First-principles data

| Formula | Space group | Case | Method | Remark | Result | measured |
|---|---|---|---|---|---|---|
| Hf$_3$CSb | Cmcm | - | r2SCAN | - | total magnetic moment per atom 0.00 Bohr magnetons per atom | - |
| Ra$_3$GeO$_5$ | I4/mcm | (112) face | r2SCAN | - | surface formation energy 0.72 J/m2 | - |
| Ti$_8$O$_{13}$ | R-3 | - | r2SCAN+U | - | total magnetic moment per atom 0.00 Bohr magnetons per atom | - |
| Li$_3$Mg$_2$Hg | Amm2 | - | r2SCAN+rVV10 | - | volumetric mass density 4.01 g/cm³; decomposition energy (negative if stable) 19 meV per atom; cohesive energy 1.73 eV atom⁻¹; DOS at the Fermi level 0.35 per eV per atom | - |
| Zr2CuSb3 | P-4m2 | - | r2SCAN+rVV10, for its lowest face | - | γ$_s$ 0.89 J/m2; work function Φ 4.71 eV | - |
| CsPtGe | Cmce | - | r2SCAN | - | E$_{form}$ -0.47 eV atom⁻¹ | - |
| CaMg$_{15}$Ge$_8$Si$_8$N$_{32}$ | P1 | - | r2SCANh | - | E$_{form}$ -1.00 eV atom⁻¹ | - |
| Rb2CdSiTe4 | I-42m | - | r2SCAN+rVV10 | - | cell volume per atom 34.6 Å³ per atom | - |
| Cs2RbYCl6 | Fm-3m | (111) surface | r2SCAN | perhaps lowered by a distortion | surface formation energy 0.16 J/m2 | - |
| Cu$_2$HgSiSeS$_3$ | Cm | - | HSE06 | - | cell volume per atom 20.3 Å³ per atom | - |
| rocksalt YN | - | - | r2SCANh | - | calculated direct gap E$_g$^dir 1.56 eV; volumetric mass density 5.84 g/cm³; decomposition energy (negative if stable) -343 meV per atom | smallest direct gap = 1.45 eV (powder, optical absorption edge), density = 5.9 g/cm³ (cubic, theoretical density) |
| LiZr2(AsO4)3 | R-3c | - | r2SCAN+rVV10 | - | rigidity modulus 36 GPa; elastic modulus 92 GPa | - |
| Mo2O3 | R-3c | (01-12) surface | r2SCAN+U+rVV10 | - | surface formation energy 1.78 J/m2 | - |
| stannite Cu$_2$MgSnS$_4$ | - | (001) face | r2SCAN | may be polar | surface formation energy 1.09 J/m2 | - |
| SrPtGe$_3$ | I4mm | - | r2SCAN | - | E$_{form}$ -0.66 eV atom⁻¹ | - |
| Li2PdAl | F-43m | - | PBEsol | - | total magnetic moment per atom 0.00 Bohr magnetons per atom | - |
| LiZnP | F-43m | (331) face | r2SCAN | - | surface formation energy 0.68 J/m2 | - |
| TcAl4 | Cm | (010) surface | r2SCAN | - | surface formation energy 1.65 J/m2 | - |
| trirutile Ta$_2$VO$_6$ | - | - | PBEsol | - | highest magnetic moment on any atom 1.77 Bohr magnetons; μ$_{0M}$ 0.00 T; energy gain of the FM state over the most stable alternative spin configuration -50 meV per magnetic atom | - |
| Y$_2$CuGe | Amm2 | - | r2SCAN+rVV10 | - | rigidity modulus 51 GPa; elastic modulus 126 GPa | - |
| SrLaAuS$_3$ | Cmcm | - | r2SCAN+rVV10 | - | total magnetic moment per atom 0.00 Bohr magnetons per atom | - |
| Mg$_4$GeSi | R-3m | neutral vacancy on the Mg sublattice, Mg-rich conditions | r2SCAN | - | defect formation energy 1.67 eV | - |
| Ba$_2$Hf$_3$O$_8$ | C2/m | N interstitial | r2SCAN | with one O atom pushed out of its site | single-atom nitrogen binding energy in the host -3.42 eV; relaxation volume Ω$_{rel}$ of an interstitial nitrogen atom 6.6 Å³ | - |
| HfZrN | Pmn2$_1$ | - | r2SCAN | - | E$_{form}$ -1.37 eV atom⁻¹ | - |